Computed values

Q: What does DFT (r2SCAN) give for InGaAl2Sb4 (I-4) (remark: without LO-TO splitting)?
A: The ω$_{max}$(Γ) is 321 cm⁻¹.

Q: What does PBEsol+D3(BJ) give for CsRb$_{2}$KS$_{2}$ (P-4m2) (under uniaxial strain of +3.6% in the [100] direction)?
A: The calculated minimum direct energy gap is 2.245 eV.

Task: estimate the DFT (PBEsol) result for InPbI$_{2}$Br (Cm) (constrained to the InSnI$_{2}$Br lattice) (remark: without LO-TO splitting).
Answer: ω$_{max}$(Γ) 130 cm⁻¹

Task: estimate the PET-MAD-S 1.6 (machine-learned potential) result for HfInZn (P4/nmm).
Answer: lowest zone-center optical phonon frequency (negative if imaginary) 32.61 cm⁻¹

Task: estimate the DFT (r2SCAN) result for InGa$_{2}$BSb$_{3}$P (Cm).
Answer: average distance from the Sb site to its first coordination shell 2.589 Å

Q: What does B3LYP give for NiAs-type baria (under uniaxial strain of +2.4% in the [1-100] direction)?
A: The calculated band-gap energy is 4.19 eV.
As measured, unstrained BaO (phase not stated) has a band gap of 3.8 eV (123 to 303 K).

Task: estimate the r²SCAN+rVV10 result for CuNiCrS$_{4}$ (I222).
Answer: average volume per atom 18.7 Å³/atom

Q: What does hybrid DFT (HSE06) give for In$_{2}$SbN (P-4m2)?
A: The calculated band-gap energy is 0.00 eV.

Task: estimate the DFT (LDA) result for Al$_{2}$Ga$_{2}$GeO$_{8}$ (C2/m) (remark: doubtful: it includes the strain energy of another functional's geometry).
Answer: excess enthalpy over a mechanical mixture of C2/m Ga$_{4}$GeO$_{8}$ and C2/m Al$_{4}$GeO$_{8}$ -0.961 meV atom⁻¹

Q: What does DFT (r2SCAN) give for Ba$_{2}$LaNbO$_{6}$ (C2/m) (under uniaxial strain of +1% in the [010] direction)?
A: The longest center-to-vertex distance in the Nb coordination polyhedron is 2.009 Å and the mean lateral strain ε$_{lat}$ is -0.282 %.

Q: What does HISS give for ZrCuGa$_{2}$ (P4/mmm) (at a pressure of 1.5 GPa)?
A: The average volume per atom is 15.9 Å³/atom.

Task: estimate the r²SCAN+SOC result for Cu$_{2}$CdSiSTe$_{2}$Se (Cm) (shear strain of +2.4% between the [100] and [010] directions).
Answer: E$_{strain}$ 0.691 meV atom⁻¹ and shearing stress (τ) 0.380 GPa

Task: estimate the DD-r²SCANH result for vanadium(V) fluoride (Cc) (at a pressure of 1 GPa).
Answer: calculated minimum direct energy gap 8.156 eV

Q: What does PET-OMat-S (machine-learned potential) give for RbCN (Pmmn)?
A: The ΔH$_{f}$ is -0.34 eV/atom.
In the lab, RbCN (Fm-3m) shows a formation enthalpy of -117 kJ/mol (298.15 K).

Task: estimate the rVV10 result for Ag$_{2}$HfBr$_{2}$Cl$_{4}$ (C2/m).
Answer: ΔH$_{f}$ -1.31 eV/atom

Q: What does DFT (r2SCAN) give for W$_{3}$MoSe$_{2}$Te$_{6}$ (P3m1) (ε = +2.4% along [1-100], all other strain components zero)?
A: The calculated minimum direct energy gap is 0.238 eV.

Q: What does DFT (PBEsol) give for Ba$_{2}$La$_{2}$TeS$_{3}$ (Cm)?
A: The ΔH$_{f}$ is -2.02 eV/atom.

Q: What does DFT (r2SCAN) give for ZnCdSSe (Pmc21) (remark: without LO-TO splitting)?
A: The ω$_{max}$(Γ) is 306 cm⁻¹.

Task: estimate the HSE12s result for TiRh$_{3}$ (R-3m).
Answer: average volume per atom 13.6 Å³/atom
Measurements on TiRh3 (Pm-3m) find a volume of 13.96 Å³/atom (diffraction).

Q: What does r²SCAN+D3(BJ) give for SrSb$_{2}$O$_{4}$ (C2/m) (remark: without LO-TO splitting)?
A: The ω$_{max}$(Γ) is 749 cm⁻¹.

Task: estimate the vdW-DF3-opt2 result for Sc3GaO (Pm-3m).
Answer: near-Fermi-level density of states (DOS, window half-width ≈ 0.2 eV) 0.592 states/eV per atom

Task: estimate the N12 result for RhSn$_{2}$ (Fm-3m) (+2% equibiaxial strain in (001), other strain components zero).
Answer: near-Fermi-level density of states (DOS, window half-width ≈ 0.2 eV) 0.412 states/eV per atom, ⟨v$_{F}$⟩ 7.980 10⁵ m/s, E$_{strain}$ 11.61 meV atom⁻¹ and mean in-plane stress (negative in compression) 4.401 GPa

Task: estimate the DFT (PBEsol) result for silicon(IV) oxide (P6$_{3}$22) (shear strain of +1.12% between the [11-20] and [1-100] directions) (remark: without LO-TO splitting).
Answer: ω$_{max}$(Γ) 1242 cm⁻¹
Experiment gives unstrained SiO2 (P42/mnm) a highest zone-centre phonon of 966.2 cm⁻¹ (Raman).

Q: What does SevenNet-0 (machine-learned potential) give for Na$_{2}$SnCl$_{5}$F (Cm)?
A: The highest zone-center phonon frequency of the computed cell is 389.7 cm⁻¹.